Benchmark for Pb2V2O7 (P21/c)

Formation energy: measured: -2133 kJ/mol, or -2.01 eV/atom (formation enthalpy, 298 K) | calculated: r2SCAN+U+rVV10 -2.08 eV/atom; r²SCAN -2.195 eV/atom; r2SCAN+U -2.102 eV/atom; r2SCAN+rVV10 -2.224 eV/atom
Volume: measured: 14.87 Å³/atom (diffraction); 14.86 Å³/atom (diffraction) | calculated: r²SCAN 15 Å³/atom; r2SCAN+U 15.01 Å³/atom; r2SCAN+U+rVV10 14.61 Å³/atom; r2SCAN+rVV10 14.59 Å³/atom
Density: measured: 6.38 g/cm³ (chervetite, calculated from X-ray cell); 6.31 g/cm³ (chervetite, measured specific gravity) | calculated: r2SCAN+U+rVV10 6.49 g/cm³; r²SCAN 6.32 g/cm³; r2SCAN+rVV10 6.5 g/cm³; r2SCAN+U 6.32 g/cm³